First-principles data

Task: estimate the optB88-vdW+U result for SrMg2Ta2O8 (R3m).
Answer: calculated band gap 3.52 eV

Task: estimate the rev-vdW-DF2 result for triclinic Al4Se4BrClI2 (P1, no. 1) (remark: doubtful: it relaxed to a cell whose proportions differ from the given one's by over 8%).
Answer: formation energy -1.04 eV/atom

Task: estimate the DFT (PBEsol) result for orthorhombic Mg3RuPd2InGa2 (Amm2, no. 38).
Answer: density of states within about 0.2 eV of the Fermi level 0.371 states/eV per atom, shear modulus (Hill average) 40.10 GPa, Young's modulus (Hill average) 106.2 GPa, Poisson's ratio (Hill average) 0.324, longitudinal speed of sound in a polycrystal 4.662 km/s and transverse speed of sound in a polycrystal 2.378 km/s

Task: estimate the DFT-LDA result for ScGeSbSe4 (R3m) (-0.8% biaxial strain in the (0001) plane).
Answer: density of states within about 0.2 eV of the Fermi level 0.098 states/eV per atom, energy relative to the unstrained cell 1.077 meV/atom and mean in-plane stress, positive in tension -0.835 GPa

Task: estimate the BEEF-vdW result for monoclinic V3Te4 (C2/m, no. 12).
Answer: density of states within about 0.2 eV of the Fermi level 0.701 states/eV per atom, spin polarisation near the Fermi level 19.20 % and largest spin moment on one atom 1.809 μB

Q: What does HISS give for tetragonal Zn3FeS4 (I-42m, no. 121)?
A: The magnetic moment is 0.50 μB/atom.

Task: estimate the evGW@r2SCAN result for monoclinic PdSBr (C2/m, no. 12) ((001) biaxial strain, ε = +1.5%).
Answer: calculated smallest direct gap 2.377 eV

Q: What does r2SCAN meta-GGA give for cubic Mn3Si (trimanganese silicide) (Pm-3n, no. 223) (external pressure of 2 GPa)?
A: The magnetic moment is 1.24 μB/atom.

Q: What does EAM (force field) give for Co2PdPt4 (I4mm)?
A: The lowest optical phonon at the zone centre (negative if imaginary) is 53.92 cm⁻¹.

Task: estimate the BLYP result for orthorhombic Bi2GeO5 (Cmc2_1, no. 36) (uniaxial strain ∥ [010]: -3.6%).
Answer: calculated band gap 2.66 eV
In experiments on Bi2GeO5 (orthorhombic, Cmc21), the optical gap is 3.35 eV (powder, nanostructure, from absorption edge near 370 nm, nanosheet microflowers, UV-vis diffuse reflectance).

Task: estimate the HSE06 hybrid DFT result for pyrite-type nickel difluoride (collinear uudd ordering).
Answer: magnetic moment 0.00 μB/atom

Task: estimate the WC result for tetragonal KCaBi (P4/nmm, no. 129).
Answer: volume 39.9 Å³/atom

Task: estimate the mBEEF result for orthorhombic CdBe4S3Te2 (Imm2, no. 44).
Answer: volume 19.4 Å³/atom

Q: What does SG4 give for Ta3Co5 (Cmmm)?
A: The density of states within about 0.2 eV of the Fermi level is 0.932 states/eV per atom.

Q: What does MACE-MPA-0 (machine-learned potential) give for orthorhombic MgVO3 (Cmcm, no. 63)?
A: The volume is 14.6 Å³/atom.
When MgVO3 (Cmmm) is measured, the volume is 13.88 Å³/atom (diffraction).

Q: What does HISS give for Y3FeAl5 (P-62m) (remark: not the ground state)?
A: The calculated band gap is 0.00 eV.

Task: estimate the PET-MAD-S 1.6 (machine-learned potential) result for rhombohedral CdIn4P4Se (R3m, no. 160).
Answer: volume 26.3 Å³/atom

Q: What does DFT (PBEsol) give for hexagonal Ti2InN (P6_3/mmc, no. 194)?
A: The density of states within about 0.2 eV of the Fermi level is 0.557 states/eV per atom.

Task: estimate the r2SCAN meta-GGA result for MgTiCdGa (Pmmm).
Answer: longest distance from Ti to its first shell of neighbours 2.987 Å

Q: What does DFT-LDA give for orthorhombic MnNiSeS (Pmm2, no. 25) (uniaxial strain ∥ [010]: +2%)?
A: The density of states within about 0.2 eV of the Fermi level is 0.636 states/eV per atom and the mean Fermi velocity is 2.755 10⁵ m/s.

Q: What does GLLB-SC give for LiZnCdGaSe4 (I-4) (+0.75% biaxial strain in the (110) plane)?
A: The hole mass (harmonic mean over directions) is 0.399 m_e.

Q: What does TPSSh give for triclinic CuMnGaS3 (P1, no. 1) (parallel spins)?
A: The largest spin moment on one atom is 4.324 μB.

Task: estimate the MS-PBEl result for rhombohedral Nb2Fe3Co (R-3m, no. 166).
Answer: density of states within about 0.2 eV of the Fermi level 0.998 states/eV per atom, spin polarisation near the Fermi level -2.45 % and largest spin moment on one atom 1.810 μB

Q: What does SevenNet-l3i5 (machine-learned potential) give for hexagonal MnIn2Al6 (P-62c, no. 190)?
A: The elastic constant C44 is 12.95 GPa and the Poisson's ratio (Hill average) is 0.416.

Q: What does r2SCAN meta-GGA give for rhombohedral Mg2RhCuO6 (R3, no. 146) (uniaxial strain ∥ [11-20]: +1%) (remark: doubtful: the average over energy may be far from the value at the Fermi level itself, and can even change the other way)?
A: The density of states within about 0.2 eV of the Fermi level is 0.556 states/eV per atom.

Task: estimate the PET-OMat-S (machine-learned potential) result for hexagonal CoIn8 (P-62m, no. 189) (remark: without LO-TO splitting).
Answer: highest zone-center phonon 154 cm-1

Q: What does r2SCAN meta-GGA give for monoclinic In4SiO8 (C2/m, no. 12) (at the lattice parameters of Y4SiO8)?
A: The electron effective mass is 0.24 m_e.

Q: What does r2SCAN meta-GGA give for tetragonal BaSrZrTaO6 (P4/nmm, no. 129) (shear strain of +0.75% between the [001] and [110] directions)?
A: The mean distance to the nearest neighbour is 2.191 Å and the longest distance from Ba to its first shell of neighbours is 2.961 Å.

Task: estimate the HSE06 hybrid DFT result for tetragonal La2Ru3CoPb4 (P-4m2, no. 115).
Answer: formation energy -0.02 eV/atom

Task: estimate the DFT (PBEsol) result for trigonal Ba2EuSb2 (P-3m1, no. 164).
Answer: formation energy -0.97 eV/atom

Q: What does SG4 give for tetragonal MgScAg2 (P4/mmm, no. 123) (at the lattice parameters of MgYAg2)?
A: The density of states within about 0.2 eV of the Fermi level is 0.623 states/eV per atom and the mean Fermi velocity is 5.327 10⁵ m/s.

Q: What does DFT (PBEsol) give for orthorhombic Ta3Pd (Cmmm, no. 65) (external pressure of 8 GPa)?
A: The density of states within about 0.2 eV of the Fermi level is 0.881 states/eV per atom and the mean Fermi velocity is 4.325 10⁵ m/s.